DFT results

Compound	Space group	System	Theory	Remark	Result	experimental value
monoclinic IrSbP	P21/c	under biaxial strain of +0.8% in the (001) plane	r2SCAN	-	volume 19 Å³ per atom	-
tetragonal ordered AlZrTe0.5Se0.5	P4mm	-	OFR2	-	volume 22 Å³ per atom	-
tetragonal GdSrF5	P4/mmm	-	PBEsol	-	formation energy -4.0 eV per atom	-
trigonal Mn3STe2	P3m1	-	MACE-MPA-0 (machine-learned potential)	-	elastic constant C44 11.22 GPa; Poisson's ratio (Hill average) 0.329; longitudinal speed of sound in a polycrystal 3.589 km/s; transverse speed of sound in a polycrystal 1.813 km/s; elastic Debye temperature 195.7 K	-
Ga4Al3SbAs6	R3m	+1.5% shear strain between [11-20] and [0001]	r2SCAN	-	energy relative to the unstrained cell 0.637 meV/atom; shear stress 0.576 GPa	-
Tl3NbO4	I-42m	-	HSE06	-	calculated band gap 2.4 eV	-
Zn2Si2P3Sb	C2	on the lattice of Zn2Si2P3As	PBEsol	-	hole mass (harmonic mean over directions) 0.222 m_e	-
tetragonal Ni4PtCoMn4	P4/m	under biaxial strain of +1% in the (001) plane	CHGNet 0.3.0 (machine-learned potential)	not the ground state	volume 12 Å³ per atom	-
monoclinic Zn6Cd3BeS10	Pm	-	PBEsol	-	hole mass (harmonic mean over directions) 0.549 m_e	-
Zn3MnO4	Pmmm	-	PBEsol+SOC	-	largest spin moment on one atom 4.316 μB; largest orbital moment on one atom, in size 0.002 μB	-
tetragonal Al5Rh2Ta	I4/mmm	-	PBEsol+DMFT	-	calculated band gap 0.0 eV	-
orthorhombic LaSO	Cmce	-	PBEsol	-	volume 19 Å³ per atom	volume 19.43 Å³/atom (diffraction)
tetragonal Ni2LuSi3	I4/mmm	-	PET-OMat-S (machine-learned potential)	-	bulk modulus 134 GPa	-
cubic Ni3Ru5	Im-3m	-	PBEsol+DMFT	-	largest lasting moment of a d shell in the paramagnet 0.532 μB; largest instantaneous moment of a d shell 1.659 μB; mass enhancement of the quasiparticles 1.469	-
orthorhombic ZrCdO3	Pnma	-	r2SCAN	-	mean electron effective mass 0.37 electron masses	-
monoclinic Fe2K6O5	Cm	+0.8% uniaxial strain parallel to [001]	PBEsol+U	-	net magnetic moment 0.0 μB per atom	-